Formula & Symmetry & System & Theory & Remark & Result & experiment \\
\hline
Co$_{5}$Fe$_{2}$Si & Pbam, orthorhombic & (100) surface plane, 4.8 Å film & PET-OMat-S (machine-learned potential) & - & surface formation energy 2.5 J m⁻² & - \\
double perovskite Ba$_{2}$CaO$_{6}$Re & I4/m, tetragonal & (100) surface plane, 5.9 Å film & DFT-PBEsol & - & WF 2.4 eV & - \\
In$_{3}$Ti$_{4}$W & P4/mmm, tetragonal & neutral V$_{In}$ (13-fold site), 32-atom cell & DFT-r2SCAN & - & DOS within ~0.4 eV of E$_{F}$ 0.729 states/eV per atom & - \\
Ag$_{3}$Br$_{6}$ClI$_{2}$ & C2/m, monoclinic & - & DFT-PBEsol & - & bulk modulus B 22 GPa & - \\
NbMnRh6 & P4/mmm & neutral Mn vacancy, 32-atom cell, from the pure elements & r2SCAN+rVV10 & doubtful: it includes the strain energy of another functional's geometry & formation energy E$_{f}$ 3.1 eV & - \\
AsBe$_{8}$P$_{5}$Rb$_{2}$ & P2/m, monoclinic & - & DFT-PBEsol & - & conduction-band effective mass 0.31 m₀ & - \\
AgCs$_{2}$F$_{4}$ & I4/mmm, tetragonal & - & DFT (LDA) & - & cell volume per atom 19 Å³ per atom & volume = 21.27 Å³/atom (diffraction) \\
NpOs2Si2 & I4/mmm & (100) surface, 4.1 Å film & DFT-PBEsol & doubtful & average nearest-neighbor distance 2.400 Å; shortest interatomic contact 2.390 Å & - \\
Br$_{6}$Cs$_{2}$Ge & Fm$\bar{3}$m, cubic & (110) surface plane, 15.1 Å film & PET-OMAD-S+D3(BJ) (machine-learned potential) & - & surface formation energy 0.3 J m⁻² & - \\
MgNi$_{5}$ & - & (010)-cut slab, about 11 Å thick, with Au for the outermost Ni & DFT-PBEsol & - & theoretical bandgap energy 0.0 eV & - \\
GeSi$_{3}$TiZr & C2, monoclinic & (100) surface plane, 6.5 Å film & DFT-r2SCAN & - & WF 4.1 eV & - \\
Sc5BiSe4 & Immm & (100) surface, 7.8 Å film & r2SCAN+SOC & - & surface formation energy 0.8 J m⁻² & - \\
Mg2CdZn2S5 & I-4m2 & Sb substituting for S (next to 2 Cd and 2 Mg), 1 in 25 & DFT-HSE06 & - & unit cell dimension a 3.964 Å; unit-cell parameter c 28.52 Å; avg. dopant–NN distance (4 neighbors) 2.747 Å; volume change per atom 1.464 % & - \\
C$_{6}$Lu$_{5}$Sc$_{3}$ & P1, triclinic & - & DFT-HSE06 & - & average nearest-neighbor distance around Lu (CN = 3) 2.355 Å & - \\
Ba$_{3}$LiNb$_{2}$O$_{9}$ & P$\bar{3}$m1, trigonal & neutral V$_{Ba}$ (site 1 of 2), 45-atom cell, from the pure elements & DFT-PBEsol & - & formation energy E$_{f}$ 9.5 eV & - \\
PtRh$_{8}$ & - & (110)-cut slab, about 11 Å thick ({100} on the underlying cubic axes) & DFT-r2SCAN & - & WF 5.2 eV & - \\